Task: estimate the PBEsol+U result for pyrite FeS2 (Pa-3) (at 15 GPa).
Answer: atomic volume 11.9 Å^3/atom
When FeS2 (Pa-3) at ambient pressure is measured, the volume is 13.24 Å³/atom (diffraction).

Q: What does HSE06 give for Cd3 Se2 Sn2 Te3 (R3m)?
A: The near-Fermi-level density of states (DOS, window half-width ≈ 0.2 eV) is 0.103 states/eV per atom.

Q: What does PBEsol give for magnesium palladium oxide (Mg₂PdO₄) (Cmmm) (remark: doubtful)?
A: The CBM effective mass is 0.74 m₀.

Task: estimate the r²SCAN result for cadmium mercury zinc sulfide (CdHgZnS₃) (Cm).
Answer: mass per unit volume 5.600 g/cc, avg. NN distance rNN 2.407 Å, unit-cell edge length a 13.43 Å, b lattice parameter 4.022 Å, lattice parameter c 5.764 Å and lattice parameter β (conventional cell) 115.3 degrees

Task: estimate the MACE-MPA-0 (machine-learned potential) result for intermetallic Nb₄Ru₂Mo₃ (P-3m1).
Answer: atomic volume 16.3 Å^3/atom

Q: What does HSE06 give for VPtGa (P63/mmc) (remark: not the ground state; doubtful)?
A: The ΔHf is -0.56 eV per atom.

Task: estimate the PBEsol result for MgAg2GeS4 (I-42m) (remark: doubtful).
Answer: εs 9.4

Q: What does HSEsol give for intermetallic RuCuAl (Fmmm)?
A: The atomic volume is 13.1 Å^3/atom.

Q: What does AM05 give for fluorite CdF₂?
A: The atomic volume is 12.9 Å^3/atom.
Experiment gives it a volume of 13.03 Å³/atom (diffraction).

Task: estimate the HSE06 result for As1 Mn1 O1 Sc1 (P4/nmm) (+1% biaxial strain in the (001) plane) (remark: without LO-TO splitting).
Answer: highest optical phonon frequency at Γ 476 1/cm

Q: What does PBEsol give for intermetallic SrMgZnGa₂ (I-4m2) (+1.5% biaxial strain in the (110) plane, other dimensions held) (remark: without LO-TO splitting)?
A: The highest optical phonon frequency at Γ is 238 1/cm.

Q: What does MACE-MPA-0 (machine-learned potential) give for barium copper nickel germanide (Ba₂CuNiGe₆) (Amm2)?
A: The minimum optical phonon frequency ω_min at the Γ point (imaginary modes negative) is 66.26 1/cm.